First-principles data

Formula & Symmetry & Case & Method & Remark & ω$_{max}$(Γ) [cm-1] & measured \\
\hline
FeNiCu$_{2}$ & I$\bar{4}$m2, no. 119 & - & MACE-MPA-0 (machine-learned potential) & without LO-TO splitting & 242 & - \\
Hg$_{4}$CdSeTe$_{4}$ & R3m, no. 160 & [11$\bar{2}$0], [0001] shear strain component = +3.6% & Stillinger-Weber (force field) & without LO-TO splitting & 202 & - \\
LiLuNiSn & F$\bar{4}$3m, no. 216 & biaxial ε$_{∥}$ = -2%, (001) plane & SevenNet-l3i5 (machine-learned potential) & without LO-TO splitting & 383 & - \\
Ag2SnPbBr6 & Cm & +2% biaxial strain in the (001) plane, other dimensions held & GGA-PBEsol & without LO-TO splitting & 153 & - \\
Ti4MoWAl6 & C2/m & - & PET-OMat-S (machine-learned potential) & without LO-TO splitting & 347 & - \\
BaSrB2Se5 & P1 & - & r²SCAN & without LO-TO splitting & 804 & - \\
CsRbTeF$_{6}$ & P3, no. 143 & biaxial ε$_{∥}$ = -0.5%, (0001) plane & GGA-PBEsol & without LO-TO splitting & 505 & - \\
NbPt & Pmma & +3.6% shear strain between [010] and [001] & HSE & without LO-TO splitting & 208 & - \\
SrCaAu$_{2}$Al$_{2}$ & P$\bar{3}$m1, no. 164 & - & GGA-PBEsol & without LO-TO splitting & 280 & - \\
cuprite (cuprous oxide) & - & - & optB88-vdW & without LO-TO splitting & 626 & highest zone-centre phonon = 605 cm⁻¹ (cuprite, single crystal, infrared reflectance with Kramers-Kronig transformation) \\
MgBe$_{2}$P$_{2}$ & P$\bar{3}$m1, no. 164 & - & PET-OMAD-S (machine-learned potential) & without LO-TO splitting & 538 & - \\
HfSSe & P3m1, no. 156 & under 8 GPa & PET-OMat-S+D3(BJ) (machine-learned potential) & without LO-TO splitting & 363 & - \\